When GeS (Pnma) is measured, the volume is 20.48 Å³/atom (diffraction). We ran r²SCAN+rVV10 on alpha-germanium monosulfide and found that its average volume per atom is 21.2 A^3/atom.